{"formula": "monoclinic TaGa", "sg": "P21/m", "xc": "DFT-PBEsol", "volume per atom [Å³/atom]": 16.0}
{"formula": "W5Ag", "sg": "Cmmm", "case": "+2% biaxial strain in the (001) plane", "xc": "DFT-HSE06", "volume per atom [Å³/atom]": 16.5}
{"formula": "rhombohedral yttrium indium oxide (YInO3)", "sg": "R3c", "xc": "DFT (LDA)", "volume per atom [Å³/atom]": 13.2, "measured": "YInO3 (P63cm): volume = 13.86 Å³/atom (diffraction)"}
{"formula": "tetragonal LaTiSiGe2", "sg": "I-4m2", "xc": "DFT-PBEsol", "volume per atom [Å³/atom]": 19.3}
{"formula": "rhombohedral CSbO3", "sg": "R-3m", "xc": "DFT (LDA)", "volume per atom [Å³/atom]": 12.1}
{"formula": "ZrPdSn", "sg": "P63/mmc", "xc": "DFT (LDA)", "volume per atom [Å³/atom]": 18.2, "measured": "ZrPdSn (F-43m): volume = 21.05 Å³/atom (diffraction)"}
{"formula": "Ta3NbW2Mo2", "sg": "I4mm", "xc": "DFT-r2SCAN", "volume per atom [Å³/atom]": 16.7}
{"formula": "CdHg3STe3", "sg": "Amm2", "xc": "Stillinger-Weber (force field)", "volume per atom [Å³/atom]": 31.3}
{"formula": "triclinic MnW2Co3Pt3Ni3", "sg": "P-1", "xc": "DFT-HSE06", "remark": "doubtful", "volume per atom [Å³/atom]": 13.4}
{"formula": "monoclinic Ga2BAlN3P", "sg": "Pm", "xc": "DFT-HSE06", "volume per atom [Å³/atom]": 11.4}
{"formula": "monoclinic MnCoNi3", "sg": "Cm", "xc": "SevenNet-l3i5 (machine-learned potential)", "volume per atom [Å³/atom]": 10.7}
{"formula": "orthorhombic In2BiSbS6", "sg": "Pmn21", "xc": "r2SCAN+D3(BJ)-ATM", "volume per atom [Å³/atom]": 23.9}
{"formula": "monoclinic ordered Sr0.25Ca0.75Ge", "sg": "Cm", "xc": "DFT-PBEsol", "volume per atom [Å³/atom]": 25.0}
{"formula": "tetragonal MoIr2Al", "sg": "P4/mmm", "xc": "DFT-r2SCAN", "volume per atom [Å³/atom]": 14.1}
{"formula": "rhombohedral In6WO12", "sg": "R-3", "case": "-1.5% biaxial strain parallel to (0001)", "xc": "PET-OMAD-S+D3(BJ) (machine-learned potential)", "volume per atom [Å³/atom]": 12.0, "measured": "unstrained In6WO12 (R-3): volume = 12.19 Å³/atom (diffraction)"}
{"formula": "monoclinic NbSb4", "sg": "C2/c", "xc": "PET-OMat-S (machine-learned potential)", "volume per atom [Å³/atom]": 28.6}